lanthanum copper gallium germanide (LaCuGaGe) in Cmcm, #63; r2SCAN; volume 20.0 Å^3/atom
β-VTeO$_4$ in P2$_1$/c, #14; r2SCAN; volume 13.5 Å^3/atom [measured: volume = 13.41 Å³/atom (diffraction)]
ZnInAsSe in R3m; HSE06+D3; volume 25.0 Å^3/atom
bismuth cadmium manganese oxide (Bi$_2$CdMnO$_6$) in C2/c, #15; r2SCAN+U; volume 12.9 Å^3/atom
AlGeO3 in P-31m; r2SCANh; volume 11.6 Å^3/atom
sodium nickel oxide (Na$_2$NiO$_2$) in Cmc2$_1$, #36; r2SCAN+U+rVV10; volume 11.5 Å^3/atom [measured: volume = 11.84 Å³/atom (diffraction)]
SrNd2Al2O7 in I4/mmm; r2SCAN+rVV10; volume 11.6 Å^3/atom
OsGe in P213; r2SCAN; volume 14.7 Å^3/atom
ordered Mg$_{0.25}$Hg$_{0.75}$S in I$\bar{4}$2m, #121; r2SCAN; volume 25.1 Å^3/atom
NaInNb(PO4)3 in R3c; r2SCAN; volume 13.7 Å^3/atom
intermetallic Sr$_7$Pd$_5$ in C2/m, #12; r2SCAN; volume 32.2 Å^3/atom
V$_3$O$_7$(OH) in P2$_1$/m, #11; r2SCAN+U; volume 11.5 Å^3/atom